| compound | symmetry | case | functional | calculated band gap [eV] | lab value |
|---|---|---|---|---|---|
| SrCuO2 | Cmcm | -3.6% uniaxial strain along [001] | WC | 0.0 | unstrained SrCuO2 (Cmcm): band gap = 1.42 eV (single crystal, 300 K, polarized absorption) |